DFT results

antifluorite Be2Si (+1% biaxial strain parallel to (001), zero out-of-plane strain) was studied in DFT (PBEsol), where its ⟨d_NN⟩ equals 2.292 Å, its minimum distance from Si to its nearest neighbors equals 2.292 Å and its longest Si bond length in the first coordination shell equals 2.292 Å.

As measured, unstrained K2CaC2O6 (R-3m) has a refractive index of 1.453 (at 589 nm, along c). Within DFT (PBEsol), buetschliite (K2CaC2O6) (-2% equibiaxial strain in (10-10)) is found to have a wavenumber of the lowest-lying optical phonon at the Brillouin zone centre (negative if imaginary) of 60.50 cm^-1, a ⟨ε_∞⟩ of 2.648 and a mean long-wavelength refractive index of 1.627.

RuCoCu4Al6 (space group No. 10) was studied in SevenNet-0 (machine-learned potential), where its enthalpy of formation equals -0.29 eV per atom.

MgAl (space group No. 227) was studied in DFT (PBEsol), where its volume per atom equals 19.0 Å³ per atom.

Within SevenNet-0+D3(BJ) (machine-learned potential), Au2SO4 (space group No. 70) (remark: without LO-TO splitting) is found to have a highest Γ-point phonon frequency of 969 cm^-1.

Mo2Se3Te (space group No. 164) was studied in r2SCAN meta-GGA (remark: doubtful: it includes the strain energy of another functional's geometry), where its energy relative to the P3m1 ordering with 6% unlike pairs equals 1.091 meV atom⁻¹.

Ag3Cu3Sn2 (space group Pmm2) was studied in DFT (PBEsol), where its unit cell dimension a equals 4.490 Å, its unit-cell edge length b equals 5.801 Å, its c-axis lattice parameter equals 4.957 Å, its density equals 9.667 g cm⁻³, its ⟨d_NN⟩ equals 2.732 Å and its minimum distance from Ag to its nearest neighbors equals 2.720 Å.

SnSi3 (space group No. 156) (-1.6% strain applied along the [11-20] axis) was studied in DFT-LDA, where its ΔE vs. the undeformed cell equals 2.231 meV atom⁻¹ and its uniaxial tensile stress (negative in compression) equals -2.066 GPa.

Within optB86b-vdW, Ti3VSi8 (space group No. 21) is found to have a volume per atom of 13.7 Å³ per atom.

Mn2Fe5Pt (space group No. 38) was studied in DFT (PBEsol), where its calculated band gap E_g equals 0.00 eV.

K4CdP2 (space group No. 166) was studied in DFT (PBE) (remark: doubtful), where its static dielectric constant equals 8.7.

VMoCo2Si2 (space group No. 31) was studied in PET-MAD-S 1.6 (machine-learned potential), where its volume per atom equals 12.0 Å³ per atom.

MgAl2CGe (space group No. 156) (+2.4% strain applied along the [0001] axis) was studied in PET-OMat-S (machine-learned potential), where its ΔE vs. the undeformed cell equals 1.900 meV atom⁻¹ and its uniaxial tensile stress (negative in compression) equals 1.683 GPa.

When HgO (Pnma) is measured, the bulk modulus is 44 GPa. Within DFT (PBE), zinc-blende HgO is found to have an incompressibility of 81 GPa.

Li2TaNbO6 (space group R3) was studied in PW91, where its direction-averaged hole mass m_h (harmonic mean) equals 2.056 m_0.

Within DFT-LDA, CdZnSeTe (space group P3m1) (+1% biaxial strain in the (0001) plane) (remark: without LO-TO splitting) is found to have a highest Γ-point phonon frequency of 191 cm^-1.

Within LAK, Hf2VN3 (space group No. 164) (remark: doubtful: it includes the strain energy of another functional's geometry) is found to have an enthalpy of formation of -1.53 eV per atom.

Within TPSS, Ru4Ir3 (space group No. 156) is found to have an electronic DOS in a window of about ±0.4 eV centered on the Fermi energy of 0.876 states/eV per atom.

Ga6AlP2As5 (space group No. 160) was studied in DFT (PBEsol), where its direction-averaged hole mass m_h (harmonic mean) equals 0.138 m_0.

Within PW91, Mg2ZrGeO6 (space group Pmm2) (remark: doubtful: it includes the strain energy of another functional's geometry) is found to have an enthalpy of formation of -2.38 eV per atom.

MgHgZnTe3 (space group No. 44) was studied in PBE0@PBE, where its calculated band gap E_g equals 2.12 eV.

Within DFT (PBE), GaAlP2 (space group No. 156) (-1.5% strain applied along the [11-20] axis) is found to have an average electron effective mass of 0.37 m_0.

Within Stillinger-Weber (force field), a two-dimensional crystal of MoSeTe (biaxial strain ε_∥ = +2.4%) (remark: without LO-TO splitting) is found to have a highest Γ-point phonon frequency of 379 cm^-1.

YPbPI2 (space group P-6m2) was studied in r²SCAN+rVV10, where its unit cell dimension a equals 4.509 Å, its c-axis lattice parameter equals 12.19 Å, its density equals 4.496 g cm⁻³ and its ⟨d_NN⟩ equals 3.020 Å.

Within DFT (PBE), Sr2BiNbO6 (space group No. 123) is found to have an enthalpy of formation of -2.23 eV per atom.

Within r2SCAN meta-GGA, Al3As2Sb (space group No. 156) is found to have a wavenumber of the lowest-lying optical phonon at the Brillouin zone centre (negative if imaginary) of 39.63 cm^-1.

Within EAM (force field), PtAg3 (space group Pm-3m) (+2.25% biaxial strain in the (001) plane, other dimensions held) is found to have a wavenumber of the lowest-lying optical phonon at the Brillouin zone centre (negative if imaginary) of 82.36 cm^-1.

Within DFT (PBEsol), Ni6GaAl (space group No. 123) (+1.5% equibiaxial strain in (001)) is found to have a (001) out-of-plane strain of -1.957 %.

RbCoAs3O9 (space group No. 1) was studied in PBE+U, where its unit cell dimension a equals 7.074 Å, its unit-cell edge length b equals 7.078 Å and its c-axis lattice parameter equals 10.37 Å.

Within PET-OMat-S (machine-learned potential), Ta3V8W (space group No. 160) (-1.2% equibiaxial strain in (0001)) is found to have a volume per atom of 14.8 Å³ per atom.

Within DFT (PBE), Pb6SnSe7 (space group No. 139) (+2% strain applied along the [001] axis) is found to have a calculated band gap E_g of 0.20 eV.

Within Stillinger-Weber (force field), Cd2Hg2S3Se (space group No. 160) (remark: without LO-TO splitting) is found to have a highest Γ-point phonon frequency of 364 cm^-1.